First-principles data

tetragonal PTO (space group P4mm) (using the r²SCAN-relaxed structure) was studied in B3LYP (remark: it relaxed far from the starting structure), where its calculated direct gap E<sub>g</sub>^dir equals 4.52 eV.
Within HSEsol, α-manganese(II) sulfide (space group Fm-3m) is found to have a calculated direct gap E<sub>g</sub>^dir of 3.34 eV.
tetragonal Na<sub>2</sub>ZnGe<sub>2</sub>Se<sub>6</sub> (space group I4/mcm) (at the r2SCAN+rVV10 geometry) was studied in mTASK, where its calculated direct gap E<sub>g</sub>^dir equals 2.58 eV.
cubic CaTiO3 (space group Pm-3m) was studied in revPBE+D3, where its calculated direct gap E<sub>g</sub>^dir equals 2.40 eV. Measurements on CaTiO3 (orthorhombic perovskite, Pnma) find a smallest direct gap of 3.5 eV (Gamma-Gamma, approximate).
Within PBE0, rock-salt manganese monoxide (space group Fm-3m) is found to have a calculated direct gap E<sub>g</sub>^dir of 4.34 eV.
Within PBEsol-1/2, tetragonal CsInCl<sub>3</sub> (space group I4/m) (at the r2SCAN+rVV10 geometry) is found to have a calculated direct gap E<sub>g</sub>^dir of 2.47 eV. Experiment gives CsInCl3 (I4/m) an optical gap of 2.9 eV (charge-ordered distorted double perovskite, 300 K, optical absorbance in diamond anvil cell).
NbI5 (space group P-1) was studied in DFT-HSE06, where its calculated direct gap E<sub>g</sub>^dir equals 1.77 eV.
berndtite (tin(IV) sulfide) (space group P-3m1) (at the r2SCAN+rVV10 geometry) was studied in PBE0, where its calculated direct gap E<sub>g</sub>^dir equals 3.44 eV. As measured, SnS2 (P-3m1) has a smallest direct gap of 2.88 eV (CdI2 type, single crystal, forbidden direct transitions, optical absorption).
beta-CdP2 (space group P43212) was studied in r2SCAN0, where its calculated direct gap E<sub>g</sub>^dir equals 3.06 eV. As measured, it has a band gap of 2.02 eV (single crystal, 293 K).
orthorhombic BaHgSe<sub>2</sub> (space group Pmc2<sub>1</sub>) was studied in HSE06, corrected for spin-orbit coupling, where its calculated direct gap E<sub>g</sub>^dir equals 1.57 eV. When it is measured, the band gap is 1.56 eV (optical diffuse reflectance spectroscopy).
Within PBE0, 1T-zirconium diselenide is found to have a calculated direct gap E<sub>g</sub>^dir of 2.51 eV. In experiments on ZrSe2 (P-3m1), the smallest direct gap is 1.61 eV.
Within r2SCANh, orthorhombic mercuric sulfate (space group Pmn2<sub>1</sub>) is found to have a calculated direct gap E<sub>g</sub>^dir of 3.45 eV.